Computed values

Experiment gives unstrained TiMnO3 (R-3) a volume of 10.89 Å³/atom (diffraction). Within PBE, TiMnO3 (space group R3c) (under biaxial strain of +1.5% in the (0001) plane) is found to have a volume of 11 Å³ per atom.
SnMgO3 (space group I4/mcm) was studied in PBE, where its volume equals 12 Å³ per atom.
TaTi (space group Cmmm) (under biaxial strain of +1% in the (010) plane) was studied in PBE, where its volume equals 18 Å³ per atom.
ordered MoSSe0.5Te0.5 (space group P3m1) was studied in PBE+D3(BJ), where its volume equals 19 Å³ per atom.
Within SCAN, Co2Ir (space group I4/mmm) (at 10 GPa) is found to have a volume of 11 Å³ per atom.
Within PBE, Cr4LuGe2 (space group P42/mnm) is found to have a volume of 15 Å³ per atom.
Experimentally, ScBiO3 (C2) has a volume of 13.73 Å³/atom (diffraction). ScBiO3 (space group P4mm) was studied in MACE-MPA-0 (machine-learned potential), where its volume equals 15 Å³ per atom.
In experiments on unstrained ZnNi (P4/mmm), the volume is 12.19 Å³/atom (diffraction). Within PBE, beta1-ZnNi (under biaxial strain of +2% in the (001) plane) is found to have a volume of 12 Å³ per atom.
Within PBEsol, Sc5Al2N7 (space group I-4m2) is found to have a volume of 13 Å³ per atom.
In the lab, unstrained ZrBaO3 (Pm-3m) shows a volume of 14.73 Å³/atom (diffraction). cubic ZrBaO3 (under uniaxial strain of +2.4% in the [111] direction) was studied in PBEsol, where its volume equals 15 Å³ per atom.
Measurements on unstrained Ni5La (P6/mmm) find a volume of 14.42 Å³/atom (diffraction). CaCu5-type Ni5La (under biaxial strain of -1.5% in the (11-20) plane) was studied in PBEsol, where its volume equals 13 Å³ per atom.
In experiments on Si (Fd-3m), the volume is 20.02 Å³/atom (298 K, diffraction). Within PBE, R8 Si (space group R-3) is found to have a volume of 18 Å³ per atom.
Within r2SCAN, GeSi2 (space group Imma) (at 6 GPa) is found to have a volume of 20 Å³ per atom.
Within PBE, Ga3O4 (space group Fd-3m) (-0.8% uniaxial strain along [001]) is found to have a volume of 11 Å³ per atom.
Within SevenNet-l3i5+D3(BJ) (machine-learned potential), ordered In0.5Ga0.5P0.5Sb0.5 (space group Pmm2) (under biaxial strain of -1.2% in the (100) plane) is found to have a volume of 27 Å³ per atom.
Co4WNb (space group F-43m) (under uniaxial strain of -1.5% in the [110] direction) was studied in PBEsol, where its volume equals 12 Å³ per atom.
When RuBaO3 (R-3m) is measured, the volume is 13.78 Å³/atom (diffraction). cubic perovskite RuBaO3 (space group Pm-3m) was studied in PBEsol, where its volume equals 13 Å³ per atom.
Within PET-OMat-S+D3(BJ) (machine-learned potential), NdNaS2 (space group R-3m) (under biaxial strain of +0.5% in the (0001) plane) is found to have a volume of 24 Å³ per atom.
Within PBEsol, cubic Ti2MgO4 (under biaxial strain of -1% in the (001) plane) (remark: doubtful) is found to have a volume of 11 Å³ per atom.
SnTi2HfS8 (space group C2/m) was studied in PBE, where its volume equals 22 Å³ per atom.
ordered Al0.5In0.5N (space group R-3m) was studied in LDA, where its volume equals 10 Å³ per atom.
TaScSn2O6 (space group P4/mmm) was studied in PBEsol, where its volume equals 13 Å³ per atom.
ordered Hf0.5Zr0.5GeO4 (space group C222) was studied in PBE, where its volume equals 13 Å³ per atom.
As measured, ScN (Fm-3m) at ambient pressure has a volume of 10.94 Å³/atom (diffraction). rock salt ScN (space group Fm-3m) (at 15 GPa) was studied in PET-OMAD-S (machine-learned potential), where its volume equals 10 Å³ per atom.
Ag3As (space group Pmm2) (under biaxial strain of -2% in the (001) plane) was studied in PET-MAD-S 1.6 (machine-learned potential), where its volume equals 17 Å³ per atom.
Within PBEsol, Au4Pt (space group Immm) is found to have a volume of 17 Å³ per atom.
In experiments on unstrained Sr2GaTaO6 (I4/m), the volume is 12.27 Å³/atom (298 K, diffraction). Sr2GaTaO6 (space group I4/m) (+1% biaxial strain in the (001) plane) was studied in PET-OMat-S+D3(BJ) (machine-learned potential), where its volume equals 13 Å³ per atom.
Within PET-OMat-S (machine-learned potential), Ba3CaP2O (space group P4/mmm) is found to have a volume of 35 Å³ per atom.
Within PET-OMat-S (machine-learned potential), CuPt-type In0.5Ga0.5P (under uniaxial strain of +0.5% in the [0001] direction) is found to have a volume of 24 Å³ per atom.
Experimentally, SiC (F-43m) has a volume of 10.35 Å³/atom (diffraction). 3C-SiC was studied in PET-MAD-S 1.6+D3(BJ) (machine-learned potential), where its volume equals 10 Å³ per atom.
Within PBE+D3(BJ), WSSe (space group Cm) (-0.8% biaxial strain in the (100) plane) is found to have a volume of 18 Å³ per atom.
Within PBE, CuBiSeO (space group P4/nmm) is found to have a volume of 18 Å³ per atom.